Mo₂WTaSe₈ in P6̄m2, no. 187, (112̄0)-plane biaxial strain: -1.5%, cell clamped out of plane
functional: PBE+D3(BJ)
mean NN distance: 2.533 angstrom
minimum distance from W to its nearest neighbors: 2.529 angstrom
maximum first-shell bond length around tungsten: 2.538 angstrom

TiVO4 in I-4m2
functional: MACE-MPA-0 (machine-learned potential)
single-crystal elastic constant C11: 193.2 GPa
single-crystal elastic constant C12: 223.7 GPa
single-crystal elastic constant C13: 133.6 GPa
single-crystal elastic constant C33: 183.8 GPa
single-crystal elastic constant C44: 9.77 GPa

ZrCl4 in P2/c
functional: PBE0@PBE
calculated bandgap energy: 5.92 eV

TeSe in F4̄3m, no. 216
functional: optB88-vdW
remark: doubtful: it includes the strain energy of another functional's geometry
total-energy difference E − E_C2: 488.3 meV atom⁻¹

TiNbTaN₃ in P6̄2m, no. 189
functional: GGA-PBE
remark: doubtful: it includes the strain energy of another functional's geometry
E_form: -1.37 eV atom⁻¹

Zr₃HfO₈ in P4̄m2, no. 115, +3% (001) biaxial strain
functional: GGA-PBE
atomic volume: 12.0 A^3/atom

Sn2SeTe in Pmn21
functional: HSE06 hybrid DFT
calculated bandgap energy: 0.79 eV

Sr2MnO4 in I4/mmm, -1% uniaxial strain along [110]
functional: r2SCAN meta-GGA
remark: doubtful
electron effective mass m*: 0.39 m_e

MoNb in Pm3̄m, no. 221
functional: DFT-LDA
mass density: 9.799 g/cm^3
mean NN distance: 2.750 angstrom

CdTi2SnO6 in R3, +5.4% shear strain between [0001] and [11-20]
functional: HSE06 hybrid DFT
calculated bandgap energy: 2.31 eV

cubic ZrPbO₃
functional: r2SCAN meta-GGA
atomic volume: 14.4 A^3/atom
expt.: ZrPbO3 (Pbam): volume = 14.27 Å³/atom (100 K, diffraction)

Hg3Mg3SeTe5 in P3m1
functional: r2SCAN meta-GGA
electron effective mass m*: 0.07 m_e

AlNbN₂ in P3m1, no. 156
functional: DFT-LDA
remark: doubtful: it includes the strain energy of another functional's geometry
E_form: -1.16 eV atom⁻¹

cubic ZrBaO₃, +0.8% (110) biaxial strain
functional: PET-OMAD-S (machine-learned potential)
atomic volume: 14.8 A^3/atom
expt.: unstrained ZrBaO3 (Pm-3m): volume = 14.73 Å³/atom (diffraction)

MgCoV2O7 in C2
functional: r2SCAN meta-GGA
magnetization M: 0.00 μB per atom

InAsO4 in P3121, +0.8% biaxial strain in the (0001) plane
functional: DFT-LDA
electron effective mass m*: 0.39 m_e